Calculated properties

Calculations on trigonal barium cadmium phosphide BaCd$_2$P$_2$ (space group P$\bar{3}$m1) (-0.5% isotropic strain within the (11$\bar{2}$0) plane) with r2SCAN yield a conduction-band effective mass of 0.15 m_0.
With r2SCAN, we obtain for orthorhombic ordered AlP$_{0.4}$As$_{0.6}$ (space group Imm2) a direction-averaged hole mass m$_h$ (harmonic mean) of 0.355 m_0.
Calculations on Zn3SiO5 (space group P4/nmm) with PET-OMAD-S (machine-learned potential) yield a mean atomic volume of 10.5 Å3/atom.
With PBEsol, we obtain for monoclinic yttrium scandium titanium oxide YScTi$_2$O$_6$ (space group P2$_1$/c) an electronic density of states near the Fermi level (within about 0.4 eV) of 0.430 states/eV per atom, a DOS spin polarization near E$_F$ of 65.68 % and a maximum local spin moment of 0.766 μB.
Calculations on Ta2O5 (space group Cm) (+1.5% shear strain between [100] and [010]) with HSE06 yield a computed min. direct gap of 4.656 eV. As measured, unstrained Ta2O5 (Amm2) has a band gap of 4.0 eV (powder, diffuse reflectance).
Calculations on Mg6O5S (space group P2/m) (-2.25% uniaxial strain along [010], other dimensions held) with HSE06@PBE yield a computed E$_g$ of 3.05 eV.
Calculations on monoclinic intermetallic Au$_2$CuSn$_3$ (space group C2/m) (-2.4% isotropic strain within the (100) plane) with r2SCAN yield a maximum first-shell Au–neighbour separation r$_{max}$ of 2.899 Å and an ε$_⊥$ (normal to the (100) plane) of 2.583 %.
With PBEsol, we obtain for orthorhombic tungsten molybdenum oxide W$_2$MoO$_9$ (space group Cmmm) (shear strain of +2.25% between the [001] and [100] directions) (remark: doubtful: the gap is so narrow that the bands may be inverted) a conduction-band effective mass of 0.22 m_0.
Calculations on rocksalt lithium chloride (space group Fm$\bar{3}$m) with MACE-MPA-0 (machine-learned potential) yield a mean atomic volume of 17.4 Å3/atom. When it is measured, the volume is 17.00 Å³/atom (diffraction).
Calculations on orthorhombic ordered CdSe$_{0.75}$Te$_{0.25}$ (space group Pmm2) (same cell size and shape as Hg$_4$Se$_3$Te) with PBE0 yield a computed min. direct gap of 1.716 eV.
With PBE, we obtain for tetragonal strontium hafnium zirconium oxide Sr$_2$HfZrO$_6$ (space group I4/m) (remark: doubtful: it includes the strain energy of another functional's geometry) an E$_{form}$ of -3.33 eV/atom.
With r2SCAN, we obtain for TaNb3Se8 (space group P2/m) (+1.5% uniaxial strain along [100]) an electronic density of states near the Fermi level (within about 0.4 eV) of 0.602 states/eV per atom, an E(ε) − E(0) of 1.041 meV/atom and a σ$_{uniaxial}$ (tensile > 0) of 0.907 GPa.
With PBE, we obtain for chalcopyrite magnesium silicon nitride ([110] axis strained uniaxially by -1.5%) an E(ε) − E(0) of 1.560 meV/atom and a σ$_{uniaxial}$ (tensile > 0) of -3.052 GPa.
With PBE, we obtain for hexagonal lutetium gold germanide LuAuGe (space group P6$_3$mc) an a-axis lattice constant of 4.448 Å, a c-axis length of 7.170 Å, a ρ of 12.02 g/cm3, a nearest-neighbor distance averaged over all atoms of 2.751 Å, a shortest Au nearest-neighbour distance of 2.654 Å and a maximum first-shell Au–neighbour separation r$_{max}$ of 2.946 Å. As measured, it has a = 4.377, c = 7.117 Å (single crystal, 295 K, single-crystal X-ray diffraction).
Calculations on t-hafnia with PBEsol (remark: doubtful) yield a ν (Hill average) of 0.345. As measured, HfO2 (phase not stated) has a Poisson's ratio of 0.2.
With PBE, we obtain for orthorhombic PbNa$_2$PBr (space group Cmmm) (remark: doubtful) an electronic density of states near the Fermi level (within about 0.2 eV) of 0.191 states/eV per atom.
Calculations on ZrSi2O6 (space group C222) with LDA (remark: doubtful) yield a direction-averaged hole mass m$_h$ (harmonic mean) of 1.878 m_0.
With PBEsol, we obtain for tetragonal Zr$_2$CN (space group P4/mmm) (same cell size and shape as Ti$_2$CN) (remark: without LO-TO splitting) a maximum zone-center phonon frequency (no LO-TO splitting) of 736 cm^-1.
Calculations on monoclinic ordered Hf$_{0.5}$Zr$_{0.5}$O$_2$ (space group Pc) with WC (remark: doubtful: it includes the strain energy of another functional's geometry) yield an E$_{form}$ of -3.67 eV/atom.
With PBEsol, we obtain for NiAs-type chromium monotelluride (-2% isotropic strain within the (0001) plane) an ε$_⊥$ (normal to the (0001) plane) of 1.936 %.
With PBEsol, we obtain for Pb3CdSe4 (space group C2/m) (+1.5% biaxial strain in the (100) plane) a conduction-band effective mass of 0.19 m_0.
Calculations on monoclinic LuYSi$_2$O$_7$ (space group C2/c) with r2SCAN yield a mean atomic volume of 12.8 Å3/atom.
With PBE, we obtain for tetragonal ordered InP$_{0.5}$As$_{0.5}$ (space group P$\bar{4}$m2) (-1.2% isotropic strain within the (001) plane) a computed min. direct gap of 0.157 eV.
Calculations on rhombohedral lithium zinc aluminum antimonide Li$_2$Zn$_2$AlSb (space group R3m) ([0001] axis strained uniaxially by +2%) with rev-vdW-DF2 yield an electronic density of states near the Fermi level (within about 0.2 eV) of 0.281 states/eV per atom.